crystal & space group & case & experimental value & method & remark & result \\
\hline
ScTiN₂ & P4/mmm, #123 & substitutional Al impurity at the Sc site (AlSc), 1 out of 8 & - & r²SCAN & - & density of states N(E) averaged over approximately EF ± 0.4 eV 0.279 states/eV per atom \\
SnSiC2 & P-4m2 & neutral Si vacancy, 32-atom cell, from the pure elements & - & r²SCAN & - & E_form 7.27 eV \\
cuprite copper(I) oxide & - & - & volume 12.96 Å³/atom (diffraction) & MACE-MPA-0 (machine-learned potential) & - & average volume per atom 13.2 A^3/atom \\
ordered Hf₀.₅Ti₀.₅O₂ & C2/m, #12 & - & Hf0.5Ti0.5O2 (orthorhombic alpha-PbO2 type, disordered, Pbcn): formation enthalpy -3.513 eV/atom (powder, 298 K, oxide-melt solution calorimetry with tabulated oxide enthalpies) & GGA-PBEsol & - & formation energy -3.39 eV per atom \\
ferroelectric lithium tantalate & - & neutral vacant Li site (VLi), 40-atom simulation cell, with respect to the elemental phases & - & optB88-vdW & doubtful: it includes the strain energy of another functional's geometry & E_form 5.33 eV \\
AlPSe₄ & C2, #5 & neutral Se on the P site (SeP), calculated in a cell of 36 atoms & - & r2SCAN+D3(BJ) & - & total spin magnetic moment of the cell 1 μB; highest spin moment of any atom 0.138 μB \\
rock-salt NaCl & Fm3̄m, #225 & - & band gap 8.5 eV & GGA-PBE & - & calculated widest DOS gap near the Fermi level EF 4.977 eV; calculated HOMO-LUMO energy gap ΔEHL 4.977 eV \\
BaSnS₂(010) & P2₁/c, #14 & film thickness 18.7 Å & bulk BaSnS2 (monoclinic, P21/c): band gap 2.4 eV & HSE06@PBE & - & calculated smallest direct gap 2.626 eV \\